Calculated properties

compound & space group & case & theory & calculated band gap [eV] & measured \\
\hline
InAl$_{3}$P$_{4}$ & P$\bar{4}$m2 & 2 GPa & GW (G0W0 from HSE06) & 2.5 & - \\
LuAuTe2 & R-3m & - & hybrid DFT (HSE06) & 1.7 & - \\
Rb$_{2}$Cu$_{2}$SSe & Amm2 & constrained to the Cs$_{2}$Cu$_{2}$SSe lattice & HISS+SOC & 2.9 & - \\
Ca2MnO2Cl2 & I4/mmm & - & PBEsol+DMFT & 2.1 & - \\
TiPd$_{2}$ & I4/mmm & - & PBEsol+DMFT & 0.0 & - \\
Sn$_{2}$Pb$_{2}$S$_{2}$TeSe & Pm & uniaxially strained by +2.4% along [100] & rVV10 & 0.6 & - \\
hexagonal close-packed Ru & - & - & M06-SX & 0.0 & band gap = 0 eV (a metal, no gap) \\
Rb$_{2}$PdBr$_{4}$ & I4/mmm & - & DFT (PBEsol) & 1.4 & - \\
Al$_{2}$NP & Pmn2$_{1}$ & (001) biaxial strain, ε = -1% & hybrid DFT (HSE06) & 1.1 & - \\
alpha-PtO$_{2}$ & P6$_{3}$mc & - & evGW@r2SCAN & 3.2 & PtO2 (P-3m1): band gap = 1.3 eV (film, optical) \\
Fe2P-type CoNiP & - & - & PBEsol+DMFT & 0.0 & - \\
Nb$_{3}$V$_{2}$Cr & Cmmm & (001) biaxial strain, ε = +2.4% & hybrid DFT (HSE06) & 0.0 & - \\